Computed values

Compound; Space group; Method; Volume per atom [Å^3/atom]; experimental value
triclinic Ti4Ru; P-1; PBEsol; 15.5; -
Y5Au4Al; P4/mmm; r²SCAN; 23.2; -
V7Cr; I4/mmm; r²SCAN+rVV10; 12.9; -
orthorhombic Ta4Pd; Fmmm; r²SCAN-L; 17.5; -
rhombohedral SrCaIr3Rh; R3m; PET-MAD-S 1.6 (machine-learned potential); 18.4; -
orthorhombic HfTa5Mo6; Immm; PET-MAD-S 1.6 (machine-learned potential); 17.0; -
triclinic V4O2HF7; P1; r²SCAN; 11.5; -
orthorhombic SiSO; I212121; MACE-MPA-0 (machine-learned potential); 18.6; -
orthorhombic indium monosulfide; -; r²SCAN; 24.8; volume 23.29 Å³/atom (diffraction)
InAl3P2Sb2; R3m; HSE06; 26.0; -
rhombohedral MnPt2Sn4; R-3m; PET-OMat-S (machine-learned potential); 22.0; -
Sc2VC2; C2/c; r²SCAN; 13.6; -